hexagonal perovskite Ba5Ta4O15, biaxially strained by +3% in the (0001) plane, cell otherwise fixed by DFT-HSE06 → theoretical bandgap energy 4.43 eV [lab value: unstrained Ba5Ta4O15 (P-3m1): band gap = 3.98 eV (powder, UV-vis diffuse reflectance)]
trigonal Ga3AlN2As2 (space group P3m1) by DFT (LDA) → theoretical bandgap energy 0.00 eV
rhombohedral Ni3Se4O2 (space group R3) by r²SCAN+rVV10 → theoretical bandgap energy 0.00 eV
MgLu3O (space group Pm-3m), +1% biaxial strain in the (111) plane by DFT-PBEsol → theoretical bandgap energy 0.00 eV
RbBrF (space group I4/mmm), on the lattice of RbIF by DFT-HSE06 → theoretical bandgap energy 3.48 eV
SrMgAuGe2 (space group I-4m2) by DFT-HSE06 → theoretical bandgap energy 0.00 eV
monoclinic CsK2Tl3I6 (space group Cm) by DFT-PBEsol → theoretical bandgap energy 2.67 eV
tetragonal GeSi3C4 (space group P-4m2), +3% axial strain along [001] at fixed cross-section by DFT-r2SCAN → theoretical bandgap energy 1.59 eV
zinc metasilicate ilmenite by optB88-vdW → theoretical bandgap energy 4.00 eV
orthorhombic Cu2HgSiSe2S2 (space group Fmm2) by MS2 → theoretical bandgap energy 0.49 eV
cubic BaSr3O4 (space group Pm-3m), 2 GPa by DFT-r2SCAN → theoretical bandgap energy 2.85 eV
tetragonal AlScIn2N4 (space group I4/mmm), 8 GPa by DFT-PBEsol → theoretical bandgap energy 1.26 eV